Computed values

double perovskite Y2CoMnO6, (010) surface plane, film thickness 11.1 Å; GGA-PBEsol; surface formation energy 1.27 J/m2
tetragonal TaZn3 (P4/mmm), substitutional copper impurity at the zinc site (next to 4 Ta and 8 Zn), on 1 of 24 sublattice sites; HISS; electronic DOS in a window of about ±0.4 eV centered on the Fermi energy 0.192 states/eV per atom
orthorhombic Ca5InSi2 (Fmmm), neutral nitrogen interstitial defect, 32-atom supercell, elemental reference states; MS0 (remark: doubtful: it includes the strain energy of another functional's geometry); E_form -1.04 eV
TaNb2WP4 (Pmm2), Hf substituting for Nb (site 2 of 2), 1 in 8; r²SCAN; substitution energy E_sub -0.37 eV
trigonal NaLiBe2P2 (P-3m1), neutral lithium vacancy defect, 54-atom supercell, elemental reference states; PBEsol+D3(BJ) (remark: doubtful: it includes the strain energy of another functional's geometry); E_form 2.74 eV
Pt3NiAl2 (C2/m), Ag substituting for Pt (next to 6 Al, 2 Ni and 4 Pt), 1 in 18; r²SCAN; electronic DOS in a window of about ±0.4 eV centered on the Fermi energy 0.363 states/eV per atom
orthorhombic LiZrCu2Au2 (Imm2); r²SCAN; electronic DOS in a window of about ±0.4 eV centered on the Fermi energy 0.540 states/eV per atom
FrLiPo (P4/nmm), Pt substituting for Li, 1 in 8; AM05 (remark: doubtful: the moment doesn't fit the electron count, so bands are partly filled on this k-mesh); net μ_spin per cell 0.842 μ_B; maximum spin magnetic moment on a single atom 0.329 μ_B
orthorhombic CsRbPb2Bi2 (Imm2), (010) surface plane, film thickness 14.0 Å; HSE; CBM depth below vacuum 2.76 eV
tetragonal BaAgCuSb2 (P4/nmm), (100) surface plane, film thickness 7.1 Å; HSE; calculated band gap 0.00 eV
cubic zinc diselenide (Fm-3m); r²SCAN; a-axis lattice constant 6.358 Å; crystal density 5.771 g/cm3; mean nearest-neighbour distance 2.753 Å; avg. distance from Se to its 4 NNs 2.753 Å
monoclinic zinc metavanadate (C2); r²SCAN; calculated maximum gap around the Fermi energy 2.852 eV; calculated HOMO-LUMO gap 2.852 eV [expt.: ZnV2O6 (C2/m): band gap = 2.09 eV (powder, diffuse reflectance)]
monoclinic Ag4Al3 (C2/m); EAM (force field); mean atomic volume 16.7 Å³/atom
monoclinic sodium nickel oxide, (100) surface plane, film thickness 7.5 Å; DFT-LDA; workfunction 5.55 eV
In4GaP3As2 (Imm2); HSEsol; calculated direct band gap 0.871 eV
monoclinic HfPt4S4Se6 (C2/m), isolated sheet, layer count 1; rVV10; CBM depth below vacuum 4.77 eV
monoclinic HgPbGe4Se4Te2 (Cm); GGA-PBEsol; avg. distance from Pb to its 6 NNs 3.085 Å; avg. distance from Hg to its 6 NNs 3.008 Å
monoclinic AuO (P21/c), (110) surface plane, film thickness 14.0 Å; GGA-PBEsol; surface formation energy 1.04 J/m2
tetragonal Ni3ZnAl2 (P4/mmm), (110) surface plane, film thickness 8.1 Å; HISS; workfunction 4.89 eV
tetragonal Ag2WSe4 (I-42m), isolated sheet, number of layers: 2; rVV10; directionally averaged hole effective mass (harmonic mean) 0.618 m0
tetragonal Ca2LaCu (P4mm), (110) surface plane, film thickness 7.6 Å; HSE (remark: doubtful: it includes the strain energy of another functional's geometry); surface formation energy 0.57 J/m2
trigonal Zr2Ni12Si7 (P-3), substitutional gallium impurity at the silicon site (6-fold site), on 1 of 14 sublattice sites; GGA-PBEsol; substitution energy E_sub 0.41 eV
monoclinic rubidium superoxide (C2/c), (010) surface plane, film thickness 6.8 Å; TASK; electronic DOS in a window of about ±0.2 eV centered on the Fermi energy 1.367 states/eV per atom
Na2Li2TaNb3Te8 (Cm); PET-MAD-S 1.6 (machine-learned potential); K0 50 GPa